Simulation summary

According to PBEsol, orthorhombic Ra₃SrSe₄ (space group Cmmm) (remark: without LO-TO splitting) has a highest zone-center phonon of 141 cm-1.
When SrCuAs (P63/mmc) is measured, a = 4.273 Å (X-ray diffraction). According to r2SCAN, hexagonal SrCuAs (space group P6₃/mmc) has a lattice constant a of 4.247 Å, a lattice constant c of 8.570 Å, a density of 5.610 g/cm³ and a mean distance to the nearest neighbour of 2.720 Å.